IrSbTe in Pmn21, no. 31 by PBE0-1/3 -> V/N 22.5 Å³ per atom
wurtzite-stannite Cu2ZnGeS4 in Pmn21 by DFT-r2SCAN -> V/N 18.5 Å³ per atom
C6H8As2O4S in P21/m, no. 11 by r2SCAN+D4 -> V/N 13.7 Å³ per atom
WMo3TiC5 in Amm2, no. 38 by DFT-r2SCAN -> V/N 10.5 Å³ per atom
Ti2Pb3 in Fdd2 by PET-OMat-S (machine-learned potential) -> V/N 24.1 Å³ per atom
Ni3Ag in Pmm2, no. 25 by PET-OMat-S (machine-learned potential) -> V/N 12.6 Å³ per atom
Sc8Fe3RuPd4 in I4/mmm, at 6 GPa by DFT-PBEsol -> V/N 15.4 Å³ per atom
Sr5N2SeS in Cm by SevenNet-0+D3(BJ) (machine-learned potential) -> V/N 25.4 Å³ per atom
HfSiO4 in F-43m, -1.2% uniaxial strain along [110] by DFT-PBEsol -> V/N 23.0 Å³ per atom [measured: unstrained HfSiO4 (I41/amd): volume = 10.73 Å³/atom (diffraction)]
Ag3In in I4/mmm, no. 139 by mBEEF -> V/N 18.4 Å³ per atom [measured: Ag3In (Pm-3m): volume = 17.79 Å³/atom (diffraction)]
NbRh4Al in F-43m, no. 216 by DFT-HSE06 -> V/N 15.0 Å³ per atom
TaRh2Al5 in I4/mmm, no. 139, at a pressure of 6 GPa by vdW-DF3-opt1 -> V/N 14.2 Å³ per atom